Computed values

Crystal; Space group; System; Functional; Remark; Result; expt.
Ge₂Mo₃SiZr₃; No. 189; -; r2SCAN+rVV10; -; computed bandgap energy 0.00 eV; -
Mo₃S₂Se₄; No. 156; -; rev-vdW-DF2; -; V/N 20.2 Å³ per atom; -
CaNiN (calcium nickel nitride); No. 123; uniaxially strained by -0.8% along [001]; MACE-MPA-0 (machine-learned potential); -; V/N 14.8 Å³ per atom; unstrained CaNiN (P42/mmc): volume = 14.98 Å³/atom (diffraction)
GaPd₂Sc; No. 63; -; DFT (PBEsol); -; "electronic density of states near the Fermi level (within about 0.2 eV) 0.478 states/eV per atom; Voigt–Reuss–Hill shear modulus 44.79 GPa; E_Hill 121.2 GPa; Poisson's ratio from the Hill-averaged bulk and shear moduli 0.353; polycrystalline longitudinal sound velocity 4.838 km/s; v_t (polycrystal) 2.305 km/s"; -
BaYCuS2Te; Cmcm; -; SCAN0; -; computed E_g^dir 2.224 eV; -
BaSnF₆ (barium hexafluorostannate); No. 225; -0.8% isotropic strain within the (111) plane; DFT-LDA; doubtful; directionally averaged hole effective mass (harmonic mean) 9.261 m_0; -
ThNF (thorium nitride fluoride); No. 166; -; DFT (PBEsol); -; V/N 15.3 Å³ per atom; -
In₂ScTe₄; No. 74; -; SOGGA; -; computed bandgap energy 0.00 eV; -
BiZr; No. 198; -; HSE12; -; computed bandgap energy 0.00 eV; -
C₅MoTa₃V; No. 8; -; HSE06 hybrid DFT; -; electronic density of states near the Fermi level (within about 0.2 eV) 0.269 states/eV per atom; -
OZr₃; No. 182; +1% isotropic strain within the (0001) plane; revTPSS; -; computed bandgap energy 0.00 eV; -
InYSe2; C2/c; -; MACE-MPA-0 (machine-learned potential); -; V/N 26.5 Å³ per atom; -